Crystal	Space group	Functional	Remark	Result	measured
nickel oxide	P3m1	GGA-PBEsol	-	volume 11 Å³ per atom	NiO (Fm-3m): volume 9.12 Å³/atom (diffraction)
In<sub>2</sub>ZnTi	P4/mmm	PET-OMat-S (machine-learned potential)	without LO-TO splitting	highest optical phonon frequency at Γ 223 1/cm	-
NiPt<sub>2</sub>Sc	P4/mmm	r²SCAN	-	volume 15 Å³ per atom	-
Rh<sub>9</sub>TiHf<sub>2</sub>	P-3m1	r²SCAN+SOC	-	ΔH<sub>f</sub> -0.7 eV atom⁻¹	-